First-principles data

formula	space group	theory	mean atomic volume [Å³ per atom]	experimental value
Te2O5	#4	r²SCAN0	13.9	volume = 13.85 Å³/atom (diffraction)